Simulation summary

| formula | space group | system | functional | remark | result | experiment |
|---|---|---|---|---|---|---|
| MnIrTe | F-43m | - | TM | - | net spin moment 1.33 Bohr magnetons per atom | - |
| ZrAgGa2 | P4/mmm | - | LDA | doubtful: it includes the strain energy of another functional's geometry | ΔE_f -0.45 eV per atom | - |
| Ba2LaRuO6 | R-3 | (0001) biaxial strain, ε_∥ = +1.5%, ε_⊥ = 0 | PBEsol | not the ground state | largest on-site spin moment 1.680 μB; energy difference ΔE with respect to the unstrained lattice 6.301 meV per atom; direction-averaged in-plane stress σ_ip (positive for tension) 4.223 GPa | unstrained Ba2LaRuO6 (P-1): ordered moment 1.96 μB (powder, for Ru, neutron diffraction) |
| Y4AsS3 | I4/mmm | - | HSE06 | - | calculated bandgap 0.00 eV | - |